Simulation summary

r2SCAN+rVV10 run on LiOH [R3m] finished: average volume per atom = 7.5 Å^3/atom [lab value: LiOH (P4/nmm): volume = 9.08 Å³/atom (diffraction)]
r2SCAN+rVV10 run on chalcopyrite LiInSe2 [I-42d] finished: average volume per atom = 25.9 Å^3/atom
r2SCAN+D4 run on P2OSF4 [Cmc21] finished: average volume per atom = 18.0 Å^3/atom
r2SCAN run on Cs3CuRhO5 [C2/m] finished: average volume per atom = 24.5 Å^3/atom
PBE run on K4Li2Y3H11 [I4mm] finished: average volume per atom = 17.2 Å^3/atom
PBE run on Cs6RbPdTe2 [P1] finished: average volume per atom = 61.4 Å^3/atom
r2SCANh run on LiBaP7 [P213] finished: average volume per atom = 26.4 Å^3/atom
r2SCAN run on LuRh2In2 [I4/mmm] finished: average volume per atom = 20.8 Å^3/atom
r2SCAN run on monoclinic MnSb2S4 finished: average volume per atom = 24.7 Å^3/atom [lab value: MnSb2S4 (Pnma): volume = 22.45 Å³/atom (diffraction)]
r2SCAN run on LaSb2 [Cmce] finished: average volume per atom = 31.2 Å^3/atom
r2SCAN+D4 run on Rh2TeBr5 [C2/m] finished: average volume per atom = 25.8 Å^3/atom
PBE run on V3Ga2 [P4/mbm] finished: average volume per atom = 14.3 Å^3/atom
r2SCAN run on quadruple perovskite Cu3CdMn4O12 finished: average volume per atom = 9.3 Å^3/atom
r2SCAN+rVV10 run on SbSeI [P3m1] finished: average volume per atom = 32.8 Å^3/atom [lab value: SbSeI (Pnma): volume = 31.15 Å³/atom (diffraction)]
r2SCAN+rVV10 run on BiPt2Te3 [P-3m1] finished: average volume per atom = 25.4 Å^3/atom
HSE06 run on alpha-UO3 [P-3m1] finished: average volume per atom = 12.5 Å^3/atom [lab value: UO3 (Pm-3m): volume = 17.82 Å³/atom (diffraction)]
PBE run on Mn2S7 [C2] finished: average volume per atom = 27.4 Å^3/atom
r2SCAN run on CeCoSi3 [I4mm] finished: average volume per atom = 16.0 Å^3/atom
r2SCAN0 run on MgSiF6 [I4/m] finished: average volume per atom = 11.7 Å^3/atom
r2SCAN run on NaBaGdWO6 [F-43m] finished: average volume per atom = 14.6 Å^3/atom
r2SCAN+rVV10 run on GdYI5Br [P1] finished: average volume per atom = 44.5 Å^3/atom
r2SCAN run on K6TcAs4 [P63mc] finished: average volume per atom = 33.6 Å^3/atom
PBE run on Sc2Ni2SnTe [P-4m2] finished: average volume per atom = 19.2 Å^3/atom
r2SCAN+rVV10 run on CaCO3 [P-1] finished: average volume per atom = 11.7 Å^3/atom [lab value: volume = 12.03 Å³/atom (295 K, diffraction)]
PBE run on SrSiO3 [P21] finished: average volume per atom = 15.1 Å^3/atom [lab value: SrSiO3 (C2/c): volume = 14.87 Å³/atom (293 K, diffraction)]
r2SCAN run on pyrochlore Y2V2O7 finished: average volume per atom = 11.3 Å^3/atom
r2SCAN run on Ti2HgC [P63/mmc] finished: average volume per atom = 14.7 Å^3/atom
HSE06 run on LiCuMnSe2 [I-4] finished: average volume per atom = 20.8 Å^3/atom
r2SCAN run on Hf5Bi [P-62m] finished: average volume per atom = 22.6 Å^3/atom
r2SCAN+rVV10 run on CuAuS4 [P21/m] finished: average volume per atom = 18.9 Å^3/atom
r2SCAN+U run on Na2FeO3 [Cc] finished: average volume per atom = 11.5 Å^3/atom
r2SCAN run on SrBeCm2O5 [I4/mcm] finished: average volume per atom = 12.6 Å^3/atom